Computed values

| Crystal | Symmetry | System | Method | Remark | Result | experiment |
|---|---|---|---|---|---|---|
| WC-type vanadium carbide | - | biaxial ε∥ = -2%, (0001) plane | LDA | - | magnetic moment 0.0 μB per atom | - |
| ordered W0.5Mo0.5O3 | Pmm2 | - | PBE | - | lattice constant a 3.791 Å; lattice constant b 7.535 Å; lattice constant c 4.040 Å; density 5.407 g/cm³; mean distance to the nearest neighbour 1.824 Å | - |
| BeZnSeTe | P3m1 | - | PBE+D3(BJ) | - | electron effective mass 0.16 electron masses | - |
| Mo3WSe5Te3 | P3m1 | - | AM05 | - | hole mass (harmonic mean over directions) 1.297 m_e | - |
| Bi2TlAgO7 | I-4m2 | at a pressure of 2.5 GPa | PBEsol | - | density of states within about 0.4 eV of the Fermi level 0.296 states/eV per atom | - |
| zinc blende indium phosphide | - | uniaxial strain ∥ [110]: -2.25%, transverse dimensions constant | GFN1-xTB (tight binding) | without LO-TO splitting | highest zone-center phonon 347 cm⁻¹ | unstrained InP (zincblende, F-43m): highest zone-centre phonon 308.2 cm⁻¹ (4.2 K, quoted from earlier work) |
| lutetium monotelluride | Fm-3m | constrained to the LuSe lattice | r2SCAN+D4 | - | density of states within about 0.2 eV of the Fermi level 0.393 states/eV per atom; mean Fermi velocity 10.35 10⁵ m/s | - |
| tetragonal LaOCl | P4/nmm | +3% biaxial strain in the (100) plane | PET-OMAD-S (machine-learned potential) | - | energy relative to the unstrained cell 9.082 meV/atom; mean in-plane stress, positive in tension 1.340 GPa | - |